First-principles data

Formula  Symmetry  System  Theory  Remark  Result  experiment
HfZrN2  C2/m  -  DFT-r2SCAN  -  density of states within about 0.4 eV of the Fermi energy 0.303 states/eV per atom  -
AlGaMgS3Se  Cc, No. 9  -  WC  doubtful: it includes the strain energy of another functional's geometry  total-energy difference E − E(ordered P1) 36.00 meV per atom  -
CdMg2O4Zn  P3m1, No. 156  +2.4% biaxial strain in the (0001) plane, other dimensions held  vdW-DF-cx  doubtful: the differences between the cells may be largely numerical noise or rounding  effective mass of electrons 0.23 m_0  -
GaInN2  P-3m1, No. 164  -  DFT-PBEsol  -  reciprocal of the direction-averaged inverse hole effective mass 0.613 m_0  -
Hg5ZnS2Te4  P3m1  -  DFT-r2SCAN  -  lowest optical phonon frequency at Γ (imaginary shown as negative) 13.17 cm^-1  -
C2N4O4S3  C2/c, No. 15  -  DFT (LDA)  -  reciprocal of the direction-averaged inverse hole effective mass 6.413 m_0  -
C6Ta3Ti2W  P-3m1, No. 164  -0.5% uniaxial strain along [11-20]  DFT-PBEsol  -  density of states within about 0.4 eV of the Fermi energy 0.323 states/eV per atom; strain energy per atom 0.387 meV per atom; stress along the uniaxial loading direction (positive for tension) -2.545 GPa  -
NiTe2  P6_3/mmc, No. 194  -  DFT-r2SCAN  doubtful: it includes the strain energy of another functional's geometry  ΔEf -0.10 eV per atom  NiTe2 (P-3m1): formation enthalpy -21 kcal/mol (298 K)
AuV  P2_1/m, No. 11  -  MACE-MPA-0 (machine-learned potential)  doubtful  volume per atom 15.7 A^3/atom  -
Ag3Co2Ni  P3m1, No. 156  -  EAM (force field)  -  volume per atom 14.3 A^3/atom  -
Be2F8Na2Sr  R-3m, No. 166  +2.4% shear strain between [11-20] and [1-100]  DFT-PBEsol  doubtful: the cell's symmetry or starting geometry may have kept it from a lower structure  reciprocal of the direction-averaged inverse hole effective mass 4.328 m_0; strain energy per atom 0.127 meV per atom  -
wurtzite MgTe  -  -  DFT-r2SCAN  -  volume per atom 33.7 A^3/atom  volume 32.42 Å³/atom (diffraction)
Ga5LuNi  P4/mmm, No. 123  -  DFT-PBEsol  -  C33 174.6 GPa; C44 41.28 GPa; polycrystalline Poisson's ratio ν (Hill average) 0.274; polycrystalline longitudinal elastic wave velocity vl 4.367 km s⁻¹; polycrystalline transverse sound velocity 2.438 km s⁻¹; θD from the mean sound velocity 318.5 K  -
AgCs2F6Rh  Fm-3m, No. 225  -  WC  doubtful  reciprocal of the direction-averaged inverse hole effective mass 6.223 m_0  -
Al2BaO6Sn  P4/mmm, No. 123  -  DFT-PBEsol  -  ΔEf -2.37 eV per atom  -
LaOs2Ga2C  P4/mmm  -  DFT (LDA)  -  bulk modulus 195 GPa  -
C4H5N3O2  P1, No. 1  -  HSE06+D3  -  computed min. direct gap 3.388 eV; reciprocal of the direction-averaged inverse hole effective mass 1.652 m_0  -
Co4RhTa  F-43m, No. 216  -  DFT-HSE06  doubtful  volume per atom 12.8 A^3/atom  -
CFe2ScTi  P4/mmm, No. 123  on the lattice of ScMnFe2C  HSE03  -  magnetization M 0.87 μ_B/atom  -
C24H20Si  P-421c  -1% biaxial strain in the (110) plane  r2SCAN+D3(BJ)  doubtful: the cell isn't fully relaxed  reciprocal of the direction-averaged inverse hole effective mass 2.644 m_0; strain energy per atom 0.106 meV per atom; average in-plane stress (tensile positive) -0.111 GPa  -
Ag2HgS2SnTe2  Fmm2, No. 42  -  DFT-PBEsol  -  ΔEf -0.14 eV per atom  -
MoP2  Cmc2_1, No. 36  at 9 GPa  DFT-HSE06  -  volume per atom 13.8 A^3/atom  -
HfMgOSc2  P4/mmm, No. 123  -  DFT (LDA)  doubtful: it includes the strain energy of another functional's geometry  ΔEf -1.32 eV per atom  -
CoFe5Mn2  P4mm, No. 99  -  rev-vdW-DF2  -  magnetization M 1.85 μ_B/atom  -
C5H4N2O3S2  P-1, No. 2  -  CAM-B3LYP  -  computed min. direct gap 6.234 eV  -
Ba2HIO  P-1, No. 2  P-1 order with 43% unlike pairs  SOGGA11  -  computed electronic band gap 4.00 eV  -
C4OZr5  Immm, No. 71  -  SevenNet-0 (machine-learned potential)  -  bulk modulus 230 GPa  -
N8Si3Sn3  Pm, No. 6  -  DFT-HSE06  -  energy at which optical absorption first reaches 10 per micrometre 4.355 eV; spectral reflectance at 589 nm 13.50 %; real refractive index (589 nm) 2.162; k (589 nm) 0.000; real refractive index (193 nm) 2.349; k (193 nm) 0.668  -
MgO6V2  C2/m, No. 12  -  DFT-r2SCAN  -  ΔEf -2.69 eV per atom  formation enthalpy -2208.3 kJ/mol (298 K)
C16H2Br2F10N4  P-1, No. 2  -  GW (G0W0@HSE06)  -  computed electronic band gap 4.89 eV  -
tetragonal CsO2  I4/mmm, No. 139  -  optB88-vdW  -  volume per atom 22.6 A^3/atom  volume 24.55 Å³/atom (diffraction)
Gd2AgZn  P4/mmm  -2% biaxial strain in the (001) plane  optB88-vdW+U+SOC  -  density of states within about 0.2 eV of the Fermi energy 0.765 states/eV per atom; maximum local spin moment 6.988 μB; largest magnitude of the atomic orbital moment μL 0.007 μB  -